Calculated properties

ordered Cs₀.₇₅K₀.₂₅ (P6₃/mmc); r2SCAN+rVV10; volumetric mass density 1.74 g cm⁻³; signed distance to the hull of all other phases (positive above) 12 meV/atom; cohesion energy 0.81 eV per atom; density of states at the Fermi level 1.02 per eV per atom
Rh₃Ni₅ (Cmmm); r2SCAN; average energy of a set of vacancies 1.45 eV
rock-salt SnTe (Fm-3m), neutral Te vacancy; r2SCAN+rVV10; net magnetic moment of the vacancy supercell relative to the pristine supercell 0.00 μ_B
hcp Cd (P63/mmc); r2SCAN; calculated bandgap 0.0 eV [experiment: band gap = 0 eV (a metal, no gap)]
SiAs (P-3m1); r2SCAN+D4; volumetric mass density 3.72 g cm⁻³; signed distance to the hull of all other phases (positive above) 19 meV/atom [experiment: SiAs (C2/m): density = 3.76 g/cm³]
InCuNi₂ (I4/mmm); r2SCAN; K0 162 GPa
Sn₇Hf₈GeO₃₂ (Fmmm); r2SCANh; calculated bandgap 3.9 eV
spinel MgY₂Te₄; r2SCAN+rVV10; average volume per atom 35 A^3/atom
MnRe₃Hf₂ (P6₃/mmc); r2SCAN; shear modulus μ 93 GPa; tensile modulus 245 GPa
InPd₂Sr (P6₃/mmc), (10-13) surface; r2SCAN; specific surface energy 0.9 J m⁻²
Cu2InBS4 (I-4); r2SCAN; K0 92 GPa
CuMgAs (Pnma); r2SCAN; volumetric mass density 5.53 g cm⁻³; signed distance to the hull of all other phases (positive above) 18 meV/atom; cohesion energy 3.25 eV per atom
IrFeMg (Cmcm), elements: metals; r2SCAN; minimum swap energy ΔE_swap over pairs of unlike atoms 0.21 eV
Al₂S₃ (Cc); r2SCAN; shear modulus μ 26 GPa; tensile modulus 64 GPa
MgAg₂SiSe₄ (Pc), neutral silver-site vacancy (VAg), silver chemical potential at its upper limit; r2SCAN+rVV10; E_form 0.9 eV
Zn3SeS2 (Cc); DD-r2SCANH with spin-orbit coupling; calculated bandgap 3.5 eV
HfTa2N4 (Cmcm); r2SCAN; average volume per atom 11 A^3/atom
TaScO₄ (Cmc2₁); r2SCAN; ΔEf -3.3 eV per atom
YIn3S6 (P21/m); r2SCAN; calculated bandgap 1.6 eV
Ag₈Cd₄Ge₃IrTe₁₂Se₄ (Cm); r2SCAN+rVV10; volumetric mass density 6.22 g cm⁻³; signed distance to the hull of all other phases (positive above) 113 meV/atom; cohesion energy 2.99 eV per atom; density of states at the Fermi level 0.19 per eV per atom
Cu₇Ge (Fm-3m), fluorine in an interstitial position (Fᵢ); PBEsol; binding energy of a single interstitial F atom -0.08 eV; excess volume of the cell with one added F atom over the pristine cell 16.0 Å³; difference in total cell magnetic moment (with minus without one interstitial F atom) 0.00 μ_B
IrLaSi (P2₁3), (100) surface; r2SCAN; WF 3.4 eV
Au₂Mg (I4/mmm); r2SCAN; average volume per atom 18 A^3/atom
TlOs₂Sc₃ (P-3m1); r2SCAN; shear modulus μ 50 GPa; tensile modulus 134 GPa
orthorhombic ZrPbO₃; r2SCAN; ε_elec from r2SCAN 5.63 [experiment: electronic permittivity = 4.8]
AgSbTe (C2/m), (101) surface; r2SCAN; specific surface energy 0.2 J m⁻²
Al₅Ba (P6/mmm); r2SCAN+rVV10; net magnetic moment μ 0.0 μB per atom
MnLiI₃ (R-3); r2SCAN+U+rVV10; volumetric mass density 4.73 g cm⁻³; signed distance to the hull of all other phases (positive above) 30 meV/atom
Ru₃W (P6₃/mmc); the RPA on formation and cohesion (on r2SCAN's orbitals); energy of formation from the elements within the RPA -0.06 eV per atom; RPA cohesive energy 7.10 eV per atom
SmVO4 (I41/amd); r2SCAN; ΔEf -3.3 eV per atom
V₃Ca₅O₁₂ (Pnma); r2SCAN+U; volumetric mass density 3.22 g cm⁻³; signed distance to the hull of all other phases (positive above) -4 meV/atom; density of states at the Fermi level 0.44 per eV per atom
Ca2GdO3 (P-3m1); r2SCAN; volumetric mass density 5.65 g cm⁻³; signed distance to the hull of all other phases (positive above) 73 meV/atom; cohesion energy 5.89 eV per atom; density of states at the Fermi level 0.17 per eV per atom